DFT results

Q: What does LDA give for CrRuCl₃Br₃ (space group R3)?
A: The net moment is 0.3 μB per atom.

Task: estimate the r2SCAN result for Co₈Si₃Ge (space group Pm).
Answer: net moment 0.5 μB per atom

Q: What does PBEsol give for ErYGaCd (space group F4̄3m)?
A: The net moment is 0.6 μB per atom.

Task: estimate the PBE result for ruthenium nitride (space group P6̄2m) (in the TaN lattice).
Answer: net moment 0.2 μB per atom

Task: estimate the r2SCAN result for BaNiV₂O₇ (space group Pmmn).
Answer: net moment 0.3 μB per atom

Task: estimate the PBE+U result for K2VOF5 (space group C2/c).
Answer: net moment 0.0 μB per atom

Task: estimate the PBEsol result for Ni₄Mn₃Al (space group Im3̄m).
Answer: net moment 1.6 μB per atom

Q: What does r2SCAN give for NaIn₂CrF₆ (space group Fm3̄m)?
A: The net moment is 0.3 μB per atom.

Task: estimate the r2SCAN result for Tl3CoMnO8 (space group P21/m).
Answer: net moment 0.0 μB per atom

Q: What does PBEsol give for BaSrMn₂O₆ (space group P6̄m2) (FM)?
A: The net moment is 0.6 μB per atom.

Q: What does PBEsol+U give for Ba₃CaMn₄O₁₂ (space group P3̄m1) (remark: not the ground state)?
A: The net moment is 0.6 μB per atom.

Q: What does AM05 give for NbZrTi₂O₈ (space group I4̄m2)?
A: The net moment is 0.0 μB per atom.

Q: What does PBEsol give for TaVSe₅ (space group I4mm)?
A: The net moment is 0.0 μB per atom.

Q: What does LDA+U give for manganese selenate (space group Cmcm) (FM)?
A: The net moment is 0.8 μB per atom.

Task: estimate the PBE result for MnFePtCo (space group Pmmm) (+0.5% biaxial strain in the (100) plane).
Answer: net moment 0.0 μB per atom

Q: What does PBE give for VNi₂Pb (space group Fm3̄m) (remark: doubtful)?
A: The net moment is 0.4 μB per atom.

Q: What does PBE give for Ba₃RuTi₂O₉ (space group P4/mmm) (remark: doubtful)?
A: The net moment is 0.0 μB per atom.

Task: estimate the r2SCAN result for LiAgMnO2 (space group C2/c).
Answer: net moment 0.0 μB per atom

Q: What does PBE give for PtNi₅ (space group Pmmm)?
A: The net moment is 0.6 μB per atom.

Q: What does mBJ give for PbBi₂RuO₆ (space group R32) (at 6 GPa)?
A: The net moment is 0.2 μB per atom.

Task: estimate the LDA result for VSSe (space group P6̄m2) ((0001) biaxial strain, ε = +1%).
Answer: net moment 0.2 μB per atom

Task: estimate the r2SCAN result for MnCoP₂O₇ (space group C2).
Answer: net moment 0.0 μB per atom

Q: What does PBEsol give for ilmenite-type manganese metastannate (at 6 GPa)?
A: The net moment is 0.0 μB per atom.

Task: estimate the r2SCAN result for LiBaMn₂F₁₁ (space group I4/mcm).
Answer: net moment 0.4 μB per atom

Q: What does r2SCAN give for NaFeSn₂O₆ (space group C2/c) ((001) biaxial strain, ε = -0.8%) (remark: not the ground state)?
A: The net moment is 0.5 μB per atom.

Q: What does r2SCAN give for Rb2Li3CrO4 (space group Ibam)?
A: The net moment is 0.3 μB per atom.

Task: estimate the PBE result for TmAg₂In (space group Fm3̄m).
Answer: net moment 0.3 μB per atom

Task: estimate the r2SCAN result for CoFe (space group R3̄m).
Answer: net moment 2.2 μB per atom
In experiments on CoFe (Pm-3m), the net moment is 2.42 μB/atom (at room temperature, by vibrating sample magnetometry, on an annealed powder).

Task: estimate the r2SCAN result for L12 FePt3 (space group Pm-3m) (remark: not the ground state).
Answer: net moment 1.2 μB per atom
Measurements on Fe0.25Pt0.75 (alloy, Fm-3m) find a saturation moment per atom of 0.94 μB (4.2 K, magnetization).

Q: What does PBEsol give for Sr₂RuSnO₆ (space group P4/mcc)?
A: The net moment is 0.2 μB per atom.

Task: estimate the r2SCAN result for Ba₄Co₃F₁₄ (space group P6̄2m).
Answer: net moment 0.1 μB per atom

Task: estimate the PBE result for HfCrSb₂ (space group P3̄m1) (remark: not the ground state).
Answer: net moment 0.7 μB per atom